Calculated properties

HfTi3Si8 [Amm2], -1% biaxial strain in the (100) plane
functional: PET-OMat-S (machine-learned potential)
elastic strain energy: 2.136 meV/atom
average in-plane stress (tensile positive): -2.312 GPa

trigonal InGaN₂ [P3m1, no. 156], -0.5% strain applied along the [0001] axis
functional: revPBE
computed E_gap: 0.36 eV
measured: In0.5Ga0.5N (alloy, wurtzite, P63mc): band gap = 1.75 eV (film, 295 K, optical absorption)

tetragonal HfWO₅ [I4mm, no. 107]
functional: PET-OMat-S (machine-learned potential)
volume per atom: 19.8 Å^3/atom

SrSnO₂, 2D sheet
functional: PBEsol
remark: doubtful
CBM depth below vacuum: 3.10 eV

tetragonal MgZn₅O₆ [P4̄m2, no. 115], -0.75% strain applied along the [100] axis
functional: PBE0@PBE
computed E_gap: 3.37 eV

B82 Ni₂In
functional: revPBE
volume per atom: 14.4 Å^3/atom
measured: volume = 12.97 Å³/atom (diffraction)

cubic Cs₃Sb, (110) in-plane biaxial strain of +2.4%
functional: PBE
remark: without LO-TO splitting
highest Γ-point phonon frequency: 66 cm^-1

cubic Mg₂AuAg [Fm3̄m, no. 225]
functional: LDA
volume per atom: 16.7 Å^3/atom

Hf3N4 [I-43d], +1.6% biaxial strain in the (001) plane
functional: PBEsol
computed direct band gap: 1.819 eV
measured: unstrained Hf3N4 (cubic Th3P4 type, I-43d): band gap = 1.8 eV (nearly direct; spectroscopy combined with theory, soft X-ray spectroscopy)

rhombohedral AgInSTe [R3m, no. 160]
functional: LDA
mean density of states in a window of roughly ±0.2 eV centred on EF: 0.403 states/eV per atom
mean Fermi speed: 5.287 10⁵ m/s

rhombohedral ZnSiN₂ [R3m, no. 160]
functional: PBE+D3(BJ)
harmonic average of the effective mass of holes over crystal directions: 0.574 m0
Hill shear modulus: 91.85 GPa
VRH-averaged elastic modulus E: 235.5 GPa
elastic stiffness c11: 327.1 GPa
elastic stiffness c12: 115.9 GPa

In2TeSe [R3m]
functional: LDA
remark: without LO-TO splitting
highest Γ-point phonon frequency: 214 cm^-1

monoclinic Fe₃Co₅ [Pm, no. 6]
functional: AM05
remark: doubtful: it includes the strain energy of another functional's geometry
E_form: 0.04 eV per atom

Ge2SSe, sheet, +1.2% biaxial strain in its plane
functional: r2SCAN
CBM depth below vacuum: 3.30 eV

HfGeS4 [Cmmm], at 1 GPa
functional: LAK
mean density of states in a window of roughly ±0.2 eV centred on EF: 0.095 states/eV per atom

tetragonal Ni₂NH [P4̄m2, no. 115]
functional: PBEsol
ρ_calc: 6.822 g/cm^3
mean distance to the closest neighbouring atom: 1.728 angstrom
lattice parameter a: 2.622 angstrom
lattice constant c: 4.687 angstrom
mean bond length between the H site and its 4 nearest neighbours: 1.696 angstrom